Simulation summary

* Co3MnS6Se2 in R-3: r2SCAN meta-GGA atomic volume 15.9 A^3/atom
* potassium heptafluoroniobate (K2NbF7) in P2_1/c: r2SCAN meta-GGA atomic volume 15.6 A^3/atom; vs expt.: volume 15.75 Å³/atom (diffraction)
* galena (lead(II) sulfide) in Fm-3m: r2SCAN+rVV10 atomic volume 26.2 A^3/atom; vs expt.: volume 26.06 Å³/atom (250 K, diffraction)
* Au12C25V36 in Cm: r2SCAN meta-GGA atomic volume 11.4 A^3/atom
* CsScSe2 in R-3m: HSE06 hybrid DFT atomic volume 29.2 A^3/atom
* B15Cu16PS32 in P-4: r2SCANh atomic volume 14.4 A^3/atom
* AcHf15LaO48Sr15 in P1: r2SCAN0 atomic volume 13.8 A^3/atom
* Bi3Ge2O11Pt in P222: r2SCAN meta-GGA atomic volume 11.7 A^3/atom